crystal  symmetry  functional  mean atomic volume [Å3/atom]  lab value
lutetium cobalt carbide LuCoC  P4_2/mmc  PBEsol  14  -
lanthanum ruthenium silver carbide La2RuAgC  P4/mmm  SevenNet-0 (machine-learned potential)  23  -
wurtzite CdO  P63mc  PBEsol  16  CdO (Fm-3m): volume = 12.94 Å³/atom (diffraction)
LiMg  P-6m2  r2SCAN  21  -